Q: What does PET-OMat-S (machine-learned potential) give for Hg$_{3}$BN$_{3}$ (P4/mmm)?
A: The lowest optical phonon at the zone centre (negative if imaginary) is 32.65 cm⁻¹.

Task: estimate the r²SCAN result for Bi$_{2}$FeAlO$_{6}$ (R3) (+3% biaxial strain in the (0001) plane) (remark: not the ground state).
Answer: strain normal to the (0001) plane -1.181 %

Q: What does DFT-LDA give for hexagonal delafossite YCuO$_{2}$ (at 6 GPa)?
A: The volume is 14.1 Å³ per atom.

Q: What does SevenNet-l3i5 (machine-learned potential) give for Sc$_{2}$AlSb$_{3}$ (P$\bar{6}$m2) (remark: without LO-TO splitting)?
A: The highest zone-center phonon frequency is 214 cm⁻¹.

Q: What does PET-OMAD-S (machine-learned potential) give for Ti$_{5}$CN$_{4}$ (R$\bar{3}$m) (-2% biaxial strain in the (0001) plane)?
A: The volume is 9.2 Å³ per atom.

Q: What does DFT-LDA give for GeSnO$_{3}$ (Pm$\bar{3}$m)?
A: The shear modulus (Hill average) is 79.93 GPa, the Young's modulus (Hill average) is 209.4 GPa, the elastic constant C11 is 341.3 GPa, the elastic constant C12 is 105.0 GPa and the elastic constant C44 is 61.25 GPa.

Q: What does PET-MAD-S 1.6 (machine-learned potential) give for Au$_{4}$InBi (R3) (-1.5% uniaxial strain along [0001])?
A: The volume is 20.9 Å³ per atom.

Task: estimate the GGA-PBE result for Pt$_{2}$GaBi (Pmmn) (remark: doubtful: it includes the strain energy of another functional's geometry).
Answer: formation energy -0.42 eV per atom

Task: estimate the PBE+D3(BJ) result for SrCaPb$_{2}$S$_{6}$ (I$\bar{4}$2m) (remark: doubtful).
Answer: density of states within about 0.2 eV of the Fermi level 0.071 states/eV per atom

Task: estimate the PBE+D3(BJ) result for ordered W$_{0.5}$Mo$_{0.5}$Se$_{2}$ (P2$_{1}$/m).
Answer: mean distance from the Se site to its 3 nearest neighbours 2.566 Å

Task: estimate the PET-MAD-S 1.6+D3(BJ) (machine-learned potential) result for LuScInN$_{3}$ (Imm2).
Answer: volume 12.2 Å³ per atom

Task: estimate the GGA-PBEsol result for RuFe6 (C2/m).
Answer: shortest distance from Ru to its first shell of neighbours 2.474 Å and longest distance from Ru to its first shell of neighbours 2.884 Å

Task: estimate the RPBE result for tetragonal HfO$_{2}$ (remark: doubtful: it includes the strain energy of another functional's geometry).
Answer: energy relative to the Pca21 structure 26.86 meV/atom

Q: What does PBE+U give for GdCu6Al6 (Immm)?
A: The formation energy is -0.35 eV per atom.

Task: estimate the PBE+D3(BJ) result for Ca$_{2}$H$_{2}$ClBr (P4mm) (-3% biaxial strain in the (001) plane) (remark: without LO-TO splitting).
Answer: highest zone-center phonon frequency 1073 cm⁻¹

Task: estimate the PET-OMat-S (machine-learned potential) result for In2GaAsSb2 (P3m1) (+2% uniaxial strain along [1-100]) (remark: without LO-TO splitting).
Answer: highest zone-center phonon frequency 197 cm⁻¹

Task: estimate the SevenNet-0 (machine-learned potential) result for Cd$_{3}$SSe$_{2}$ (Cc).
Answer: energy relative to the Imm2 order -0.224 meV/atom

Q: What does r²SCAN give for Ga$_{2}$Al$_{2}$SnO$_{8}$ (C2/m) (+2% biaxial strain in the (100) plane)?
A: The energy relative to the unstrained cell is 9.486 meV/atom and the mean in-plane stress, positive in tension is 6.726 GPa.

Q: What does revPBE give for TiAu$_{2}$ (I4/mmm)?
A: The density of states within about 0.2 eV of the Fermi level is 0.564 states/eV per atom, the mean Fermi velocity is 2.224 10⁵ m/s, the spin polarisation near the Fermi level is 38.55 % and the largest spin moment on one atom is 0.223 μB.

Q: What does DFT-LDA give for Al$_{3}$P$_{2}$As (Pmm2)?
A: The mean electron effective mass is 0.30 electron masses.

Task: estimate the GGA-PBEsol result for Ti$_{3}$V$_{3}$GeSi$_{2}$ (P$\bar{6}$2m).
Answer: volume 14.3 Å³ per atom

Measurements on GeS (Pnma) find a smallest direct gap of 1.7 eV (single crystal, 20 K, photoreflectance).
Task: estimate the LDA+SOC result for GeS (Fm$\bar{3}$m) (remark: doubtful: the gap is so narrow that the bands may be crossed or inverted).
Answer: calculated smallest direct gap 0.022 eV

Q: What does r²SCAN0 give for Cu$_{3}$TeS$_{3}$Cl (R3m) (-1.6% biaxial strain in the (10-10) plane)?
A: The calculated band gap is 2.57 eV.

Task: estimate the PET-OMAD-S (machine-learned potential) result for SnGe (P63mc) (+2.4% biaxial strain in the (11-20) plane).
Answer: volume 29.4 Å³ per atom